We ran r2SCAN on CdGePAs (R3m) and found that its near-Fermi-level density of states (DOS, window half-width ≈ 0.2 eV) is 0.317 states/eV per atom.

We ran GFN1-xTB (tight binding) on a sheet of Ge and found that its near-Fermi-level density of states (DOS, window half-width ≈ 0.2 eV) is 0.086 states/eV per atom and its average in-plane Young's modulus of the sheet is 48.42 N/m.

When Na<sub>6</sub>MnCl<sub>8</sub> (Fm-3m, cubic) is calculated with r2SCAN+rVV10, the net spin moment is 0.3 μ_B/atom.

When ordered Ge<sub>0.25</sub>Si<sub>0.75</sub>O<sub>2</sub> (C2, monoclinic) (+2% biaxial strain in the (001) plane, other dimensions held) is calculated with LAK, the directional harmonic mean hole mass ⟨1/m<sub>h</sub>*⟩⁻¹ is 2.374 m₀.

We ran LDA on a sheet of TaTe<sub>2</sub> (+3% biaxial strain in its plane) and found that its WF is 5.3 eV.

We ran GFN1-xTB (tight binding) on Ga5AlP6 (C222) (-1.2% biaxial strain in the (001) plane) and found that its volume per atom is 22 A^3/atom.

When Au<sub>3</sub>Ga<sub>3</sub>Se<sub>5</sub>Te (Cm, monoclinic) is calculated with PBE+D3(BJ), the calculated band gap is 0.0 eV.

We ran SevenNet-0 (machine-learned potential) on TaNbO5 (Cm) (+4.5% shear strain between [100] and [010]) and found that its strain energy is 1.954 meV per atom and its shear component of the stress tensor is 0.986 GPa.

When InScTe<sub>3</sub> (Cc, monoclinic) is calculated with PBE, the directional harmonic mean hole mass ⟨1/m<sub>h</sub>*⟩⁻¹ is 0.768 m₀.

We ran PBE+U on EuFe<sub>12</sub>Co (Fm-3c, cubic) and found that its net spin moment is 1.7 μ_B/atom.

When zinc-blende GaP is calculated with LDA, the calculated band gap is 1.4 eV. As measured, it has a band gap of 2.3 eV (zinc-blende, indirect).

We ran PBE on Ba<sub>2</sub>PbSn<sub>3</sub>O<sub>9</sub> (P4/mmm, tetragonal) (remark: doubtful) and found that its directional harmonic mean hole mass ⟨1/m<sub>h</sub>*⟩⁻¹ is 1.238 m₀.

When Li2PdS2 (Immm) is calculated with r2SCAN (remark: doubtful), the directional harmonic mean hole mass ⟨1/m<sub>h</sub>*⟩⁻¹ is 1.208 m₀.

We ran PET-OMat-S (machine-learned potential) on WTiO<sub>4</sub> (Cmmm, orthorhombic) (remark: doubtful: it relaxed to a cell whose proportions differ from the given one's by over 8%; without LO-TO splitting) and found that its ω<sub>max</sub>(Γ) is 739 cm⁻¹.

We ran r2SCAN on La<sub>2</sub>FeAlO<sub>6</sub> (Fm-3m, cubic) (remark: doubtful) and found that its directional harmonic mean hole mass ⟨1/m<sub>h</sub>*⟩⁻¹ is 1.926 m₀.

When CoFeB<sub>2</sub> (Amm2, orthorhombic) is calculated with PBE, the calculated band gap is 0.0 eV.

We ran HSE06 on a sheet of CdCoBr<sub>4</sub> (+2% biaxial strain in its plane) and found that its highest spin moment of any atom is 2.702 Bohr magnetons.

When ZrO<sub>2</sub> (P4<sub>2</sub>/nmc, tetragonal) (+2.4% uniaxial strain along [001]) is calculated with PBEsol (remark: without LO-TO splitting), the ω<sub>max</sub>(Γ) is 640 cm⁻¹. In experiments on unstrained ZrO2 (tetragonal, P42/nmc), the highest zone-centre phonon is 648 cm⁻¹ (powder, Raman spectroscopy).

We ran RPBE on C15 YPt<sub>2</sub> and found that its volume per atom is 19 A^3/atom. As measured, YPt2 (Fd-3m) has a volume of 18.22 Å³/atom (diffraction).

We ran PBE0 on Pb<sub>3</sub>ZrHf<sub>2</sub>O<sub>9</sub> (P-3m1, trigonal) and found that its calculated band gap is 4.4 eV.

We ran PBE on ordered Sn<sub>0.5</sub>Ge<sub>0.5</sub>O<sub>2</sub> (P2<sub>1</sub>/c, monoclinic) and found that its shortest Ge nearest-neighbour distance is 1.888 angstrom and its largest Ge–ligand distance in the first coordination shell is 1.987 angstrom.

When AlB<sub>5</sub>N<sub>3</sub>P<sub>3</sub> (C2, monoclinic) is calculated with PET-OMat-S+D3(BJ) (machine-learned potential) (remark: without LO-TO splitting), the ω<sub>max</sub>(Γ) is 1273 cm⁻¹.

We ran LDA on SiC (P-6m2, hexagonal) and found that its volume per atom is 13 A^3/atom. In experiments on SiC (R3m), the volume is 10.33 Å³/atom (diffraction).

When Nb<sub>2</sub>WTiO<sub>8</sub> (Pm, monoclinic) (+0.8% biaxial strain in the (001) plane) is calculated with r2SCAN, the near-Fermi-level density of states (DOS, window half-width ≈ 0.4 eV) is 0.469 states/eV per atom and the average in-plane stress (tensile positive) is 2.169 GPa.

When ordered LuIn<sub>0.5</sub>Ga<sub>0.5</sub>O<sub>3</sub> (P-6m2, hexagonal) is calculated with PBEsol (remark: doubtful), the volume per atom is 13 A^3/atom.

We ran HSEsol on ordered Hf<sub>0.5</sub>Zr<sub>0.5</sub>SiO<sub>4</sub> (Cm, monoclinic) and found that its calculated smallest direct gap is 6.108 eV.

We ran MACE-MPA-0 (machine-learned potential) on SrSc<sub>2</sub>ZrO<sub>6</sub> (R32, rhombohedral) and found that its volume per atom is 13 A^3/atom.

When ordered W<sub>0.5</sub>Mo<sub>0.5</sub>Te<sub>2</sub> (P-6m2, hexagonal) is calculated with optB88-vdW (remark: doubtful), the directional harmonic mean hole mass ⟨1/m<sub>h</sub>*⟩⁻¹ is 1.311 m₀.

We ran WC on MnCoP (P-62m, hexagonal) (+2.4% biaxial strain in the (0001) plane) and found that its near-Fermi-level density of states (DOS, window half-width ≈ 0.2 eV) is 0.543 states/eV per atom, its spin polarization ratio near the Fermi energy is -52.48 % and its highest spin moment of any atom is 2.749 Bohr magnetons.

When CdI2-type MgI<sub>2</sub> (-0.8% biaxial strain in the (0001) plane) is calculated with GW (G0W0@PBE), the calculated smallest direct gap is 5.506 eV.

We ran r2SCAN on CdPbSn (Fmmm, orthorhombic) and found that its crystal density is 8.831 g/cm^3, its mean nearest-neighbor separation is 3.115 angstrom, its length of lattice vector a is 5.861 angstrom, its b-axis lattice constant is 10.35 angstrom, its unit-cell edge length c is 10.87 angstrom and its average distance from the Cd site to its 10 nearest neighbors is 3.151 angstrom.

When SnSi<sub>5</sub>C<sub>6</sub> (R3, rhombohedral) is calculated with GFN1-xTB (tight binding), the directional harmonic mean hole mass ⟨1/m<sub>h</sub>*⟩⁻¹ is 1.037 m₀, the isotropic shear modulus μ (Hill approximation) is 119.1 GPa, the Young's modulus E in the Hill approximation is 296.2 GPa, the elastic stiffness constant C<sub>11</sub> is 366.8 GPa and the elastic stiffness constant C<sub>12</sub> is 121.2 GPa.